formula, symmetry, case, theory, remark, result, measured
alpha-ThSi2-type SrSi2, -, -, LDA, doubtful: it includes the strain energy of another functional's geometry, energy relative to the P4332 structure -24.21 meV/atom, -
cubic Al4SbAs3, "P-43m, No. 215", -, TPSS, -, bulk modulus 65 GPa, -
cubic perovskite BaTiO3, -, "(001)-plane biaxial strain: +3%, cell clamped out of plane", PBEsol+U, -, computed band gap 1.86 eV, "unstrained BaTiO3 (Pm-3m): band gap 3.41 eV (thermal gap from high-temperature equilibrium conductivity (above 600 C), conductivity minimum vs PO2)"
SnSi2O6, C222, at 2 GPa, LDA, -, volume 15.1 Å³ per atom, -
tetragonal RuPdZnPb, "P4mm, No. 99", -, PBE, -, density of states within about 0.2 eV of the Fermi level 0.424 states/eV per atom; mean Fermi velocity 4.842 10⁵ m/s, -
Ag3Sb, Pmm2, -, PBE, -, density of states within about 0.2 eV of the Fermi level 0.282 states/eV per atom; mean Fermi velocity 9.518 10⁵ m/s, -
cubic Sb2Cr2O7, "Fd-3m, No. 227", -, PBE+U, -, largest spin moment on one atom 3.790 μB, -
Y5Pb3, P63/mcm, +2% biaxial strain in the (10-10) plane, r²SCAN, -, lattice constant c 6.794 Å; density 7.307 g/cm³; mean distance to the nearest neighbour 3.144 Å; shortest distance from Y to its first shell of neighbours 3.088 Å; longest distance from Y to its first shell of neighbours 4.035 Å; strain normal to the (10-10) plane -0.983 %, -
orthorhombic RuP2, "Pnnm, No. 58", fixed FeP2 cell, r²SCAN, -, mean electron mass 0.51 electron masses, -
AlMoCo6, P-6m2, -0.8% biaxial strain in the (11-20) plane, PBE, -, lattice constant a 5.059 Å; lattice constant c 4.066 Å; density 8.710 g/cm³; mean distance to the nearest neighbour 2.483 Å; shortest distance from Mo to its first shell of neighbours 2.529 Å; longest distance from Mo to its first shell of neighbours 2.560 Å, -
orthorhombic Zn3CTe, "Pmmm, No. 47", -, LDA, -, density of states within about 0.2 eV of the Fermi level 0.211 states/eV per atom, -
trigonal Cu2CdSnO4, "P-3m1, No. 164", at a pressure of 8 GPa, r²SCAN, -, computed band gap 0.00 eV, -
trigonal GaPI, "P-3m1, No. 164", -, PBE+D3(BJ), -, density 5.220 g/cm³; mean distance to the nearest neighbour 2.641 Å; lattice constant a 3.957 Å; lattice constant c 10.68 Å; mean distance from the P site to its 9 nearest neighbours 3.002 Å, -
orthorhombic SnTiSi2O8, "Cmmm, No. 65", -, MACE-MPA-0 (machine-learned potential), -, shear modulus (Hill average) 139.8 GPa; Young's modulus (Hill average) 349.5 GPa, -
trigonal Hf3Zr2S5Te5, "P3m1, No. 156", "(0001) biaxial strain, ε = +0.5%", r2SCAN+D3(BJ), -, volume 26.6 Å³ per atom, -
Hf2ZrSiO8, Cmmm, -, r²SCAN, -, volume 11.3 Å³ per atom, -
tetragonal Hf2SnSiO8, "I-4m2, No. 119", -, MACE-MPA-0+D3(BJ) (machine-learned potential), -, energy of formation -2.98 eV per atom, -
tetragonal W3MoO12, "P4mm, No. 99", at a pressure of 4 GPa, PBEsol, doubtful, hole mass (harmonic mean over directions) 1.619 m_e, -
Ti2HfCN2, P3m1, "-4.5% biaxial strain in the (11-20) plane, other dimensions held", PBE, -, "density of states within about 0.2 eV of the Fermi level 0.316 states/eV per atom; energy relative to the unstrained cell 94.89 meV/atom; mean in-plane stress, positive in tension -35.59 GPa", -
Fe3CoPt4Ni4, Pmm2, +1% uniaxial strain along [100], EAM (force field), -, volume 12.0 Å³ per atom, -
monoclinic In3ScN4, "Pm, No. 6", -, PBEsol, -, mean distance from the Sc site to its 4 nearest neighbours 2.096 Å, -
trigonal CaH2O2, "P-3m1, No. 164", -, PBE+D3(BJ), without LO-TO splitting, top optical phonon 3720 cm⁻¹, highest zone-centre phonon 3620 cm⁻¹ (Raman spectroscopy)
tetragonal NbWO4, "I-4m2, No. 119", -, PBE, -, density of states within about 0.2 eV of the Fermi level 0.222 states/eV per atom, -
tetragonal Pb2SSe, "P4/mmm, No. 123", +3% axial strain in the [001] direction, PBEsol, -, mean transverse strain -0.270 %, -
chalcopyrite AgGaS2, I-42d, -, PBEsol, -, lowest optical phonon at the zone centre (negative if imaginary) 34.81 cm⁻¹, -
ilmenite-type LiTaO3, "R-3, No. 148", +3.6% [11-20]/[0001] shear strain, PW91, -, computed smallest direct gap 4.513 eV, unstrained LiTaO3 (R3c): smallest direct gap 4.9 eV (298 K)
zinc-blende CdTe, -, +0.5% axial strain in the [111] direction, GW (G0W0@PBE), -, computed smallest direct gap 1.442 eV, "unstrained CdTe (sphalerite, F-43m): band gap 1.5 eV (at Γ)"
hexagonal SrCaMg4, "P6_3mc, No. 186", "(0001) biaxial strain, ε = -4.5%", PBEsol, -, computed band gap 0.00 eV, -
MgZnSn2O6, R3, +1% biaxial strain in the (11-20) plane, PBE, -, "energy relative to the unstrained cell 1.504 meV/atom; mean in-plane stress, positive in tension 2.247 GPa", -
C2Si, P3m1, -, PET-OMat-S (machine-learned potential), -, volume 9.0 Å³ per atom, -
trigonal ZrSnS3Se, "P3m1, No. 156", -, r2SCAN+rVV10, -, hole mass (harmonic mean over directions) 0.338 m_e, -
WGe3O8, C2, -, PBE, -, mean electron mass 0.74 electron masses, -